Calculated properties

crystal, space group, case, theory, remark, result, observed
Cd5S2Se3, R3m, "+1% biaxial strain in the (0001) plane, other dimensions held", HSE, -, lowest optical phonon at the zone centre (negative if imaginary) 27.43 cm⁻¹, -
Au5Sn, R32, +1.5% uniaxial strain along [0001], r²SCAN, "doubtful: the k-mesh, or the interpolation on it, may be too coarse", "energy relative to the unstrained cell 1.191 meV/atom; uniaxial stress, positive in tension 1.478 GPa", -
zinc-blende CdSe, -, -, bond-order (force field), -, volume 28 Å³/atom, CdSe (P63mc): volume = 28.05 Å³/atom (diffraction)
Hg4CdSe2Te3, Imm2, on the lattice of Hg4ZnSe2Te3, PET-OMat-S (machine-learned potential), without LO-TO splitting, top optical phonon 170 cm-1, -
hexagonal N6Nb5Ta, No. 189, -, HSE, -, volume 10 Å³/atom, -
tetragonal Sc2Zn2Zr, No. 139, on the lattice of Mg2Sc2Zr, HSE, -, density of states within about 0.2 eV of the Fermi level 0.702 states/eV per atom, -
trigonal GeHf2Te3, No. 164, -, GGA-PBEsol, -, density of states within about 0.2 eV of the Fermi level 0.708 states/eV per atom; shear modulus (Hill average) 21.57 GPa; Young's modulus (Hill average) 57.13 GPa; elastic constant C11 105.0 GPa; elastic constant C12 18.19 GPa; elastic constant C13 38.44 GPa, -
SiC2N4, Pn-3m, -, GGA-PBEsol, without LO-TO splitting, top optical phonon 2422 cm-1, -
triclinic BiP4S4Sb3, No. 1, -, PET-MAD-S 1.6+D3(BJ) (machine-learned potential), -, energy of formation -0.1 eV/atom, -
MgSrF2, R-3m, -, GGA-PBEsol, -, bulk modulus 45 GPa, -
monoclinic MnPtSe4, No. 10, -, LDA, not the ground state; doubtful: it relaxed to a cell whose proportions differ from the given one's by over 8%, largest spin moment on one atom 2.340 μB, -
2H beta-CCuNS, -, -1% biaxial strain in the (10-10) plane, optPBE-vdW, -, volume 18 Å³/atom, unstrained CCuNS (Pbca): volume = 16.53 Å³/atom (diffraction)
triclinic Br2HgI2Na2, No. 1, on the lattice of Ag2HgBr2I2, WC, -, calculated smallest direct gap 2.210 eV, -
tetragonal AgCs2F5, No. 123, -, LDA, -, energy of formation -2.3 eV/atom, -
tetragonal Au3BaSi, No. 107, -, GGA-PBEsol, -, lowest optical phonon at the zone centre (negative if imaginary) 15.49 cm⁻¹, -
orthorhombic AuInSTe, No. 24, -, PBEsol+D3(BJ), doubtful: it relaxed to a cell whose proportions differ from the given one's by over 8%, energy of formation -0.1 eV/atom, -
trigonal C4Ge2Si5Sn, No. 156, -, GGA-PBEsol, -, volume 14 Å³/atom, -
SnS2, R-3m, -0.8% biaxial strain in the (0001) plane, rVV10, without LO-TO splitting, top optical phonon 335 cm-1, "unstrained SnS2 (P-3m1): highest zone-centre phonon = 339 cm⁻¹ (single crystal, room-temperature far-infrared reflectivity)"
Sc3Hf2ZrIr6, C2/m, -, PET-MAD-S 1.6 (machine-learned potential), -, energy of formation -1.1 eV/atom, -
orthorhombic CHfN2Ta2, No. 71, -, r²SCAN+SOC, -, volume 11 Å³/atom, -
hexagonal Al3Ca2Ge, No. 187, -, SevenNet-0 (machine-learned potential), doubtful: it relaxed to a cell whose proportions differ from the given one's by over 8%, bulk modulus 38 GPa, -
tetragonal Li3NaSe2, No. 115, -, PBEsol+D3, -, elastic constant C33 65.98 GPa; elastic constant C44 16.49 GPa; Poisson's ratio (Hill average) 0.265; longitudinal speed of sound in a polycrystal 4.609 km/s; transverse speed of sound in a polycrystal 2.607 km/s; elastic Debye temperature 322.9 K, -
monoclinic AgAu2Cl6K3, No. 12, -, HSE, -, calculated band gap 5.0 eV, -
rhombohedral MgO6S2, No. 146, -, HSE06+D3(BJ), -, calculated smallest direct gap 7.464 eV; shear modulus (Hill average) 12.83 GPa; Young's modulus (Hill average) 31.56 GPa; elastic constant C11 77.17 GPa; elastic constant C12 12.45 GPa; elastic constant C13 -2.26 GPa, -
tetragonal AuCoRh2, No. 119, -, r²SCAN, -, calculated band gap 0.0 eV, -
β-N4Si3, -, -2.25% uniaxial strain along [11-20], LDA, -, volume 10 Å³/atom, "unstrained N4Si3 (P63/m): volume = 10.39 Å³/atom (150 K, diffraction)"
tetragonal AgPtTi4, No. 123, -, r²SCAN+SOC, -, density of states within about 0.2 eV of the Fermi level 0.533 states/eV per atom, -
tetragonal GaHfScZn, No. 119, on the lattice of HfTiZnGa, r²SCAN+SOC, -, density of states within about 0.2 eV of the Fermi level 0.644 states/eV per atom; mean Fermi velocity 3.598 10⁵ m/s, -
hexagonal AuPrSn, No. 186, -, HSEsol, -, calculated band gap 0.0 eV, -
L10 NiFe, P4/mmm, +1.2% shear strain between [001] and [100], HISS, doubtful: it relaxed to a cell whose proportions differ from the given one's by over 8%, lowest optical phonon at the zone centre (negative if imaginary) 254.7 cm⁻¹, -
Ti2Rh, I4/mmm, -, GGA-PBEsol, -, volume 15 Å³/atom, -
tetragonal AgMgO4Sb, No. 82, -, r²SCAN, -, density 4.443 g/cm³; mean distance to the nearest neighbour 1.962 Å; lattice constant a 5.294 Å; lattice constant c 8.479 Å; mean distance from the Mg site to its 4 nearest neighbours 1.952 Å, -